ZrIn2Ga in I4/mmm, at 1.5 GPa; DFT-PBEsol; near-Fermi-level density of states (DOS, window half-width ≈ 0.2 eV): 0.295 states/eV per atom; Fermi velocity averaged over the Fermi surface: 7.303 10⁵ m/s
Na3AsS4 in I-43m; DFT (LDA); calculated energy gap: 1.51 eV
FeB-type HfSi in Pnma; DFT-HSE06; cell volume per atom: 17.0 Å³/atom [experiment: volume 16.97 Å³/atom (diffraction)]
gamma-Si3N4, +0.8% uniaxial strain along [001]; DFT-PBEsol; ΔE vs. the undeformed cell: 0.700 meV per atom; uniaxial tensile stress (negative in compression): 3.439 GPa